Formula & Symmetry & System & Theory & Remark & Result & measured \\
\hline
Ta2Mo2S7Se & P3m1 & - & DFT (r2SCAN) & - & N(E) within ~0.4 eV of EF 0.463 states/eV per atom & - \\
MgCd2HgS4 & Pm & -1.2% uniaxial strain along [001] & DFT (r2SCAN) & - & E_strained − E_unstrained 0.532 meV per atom; uniaxial stress σ (positive in tension) -0.564 GPa & - \\
Cu2PtSc & P4/mmm & at 10 GPa & DFT (r2SCAN) & without LO-TO splitting & maximum zone-center phonon frequency (no LO-TO splitting) 277 cm^-1 & - \\
Ga4B3P7 & R3m & - & DFT (LDA) & doubtful: it includes the strain energy of another functional's geometry & heat of formation -0.18 eV per atom & - \\
hcp Lu & - & +3% biaxial strain in the (11-20) plane, other dimensions held & rev-vdW-DF2 & - & N(E) within ~0.2 eV of EF 1.790 states/eV per atom; Fermi-surface average of vF 2.792 10⁵ m/s; E_strained − E_unstrained 14.41 meV per atom; half-trace of the in-plane stress tensor (compression negative) 3.264 GPa & - \\
Co2Al3 & P-3m1 & - & hybrid DFT (HSE06) & - & c33 311.1 GPa; c44 77.89 GPa; Poisson's ratio (Hill) 0.272; longitudinal wave velocity of the polycrystalline aggregate 7.305 km s⁻¹; speed of sound (shear waves, polycrystal) 4.088 km s⁻¹; Debye temperature from elastic constants 573.9 K & - \\
GaHf2C & R-3m & - & r2SCAN+SOC & - & N(E) within ~0.2 eV of EF 0.254 states/eV per atom; Fermi-surface average of vF 6.607 10⁵ m/s; relative energy E_rel (reference: P63/mmc structure) 20.19 meV per atom & - \\
YInGe2O7 & C2 & -2% biaxial strain in the (001) plane & r2SCAN+rVV10+SOC & - & volume 13.0 Å^3/atom & - \\
Ca4AsP11 & P1 & - & DFT (r2SCAN) & without LO-TO splitting & maximum zone-center phonon frequency (no LO-TO splitting) 472 cm^-1 & - \\
MgI2 & R-3m & - & optPBE-vdW & - & volume 35.9 Å^3/atom & MgI2 (P-3m1): volume 34.18 Å³/atom (150 K, diffraction) \\
ordered In0.4Ga0.4Al0.2N & I-4m2 & - & DFT (PBEsol) & doubtful & average ε∞ 6.883; directionally averaged lattice thermal conductivity κL at 300 K 74.76 W/m-K; κL perpendicular to c at 300 K 90.31 W/m-K; orientation-averaged phonon thermal conductivity at 300 K for isotopically pure material 78.36 W/m-K; polarization-averaged long-wavelength refractive index 2.623 & - \\
ZnAg2GeTe4 & I-4 & - & DFT (PBEsol) & - & volume 29.6 Å^3/atom & - \\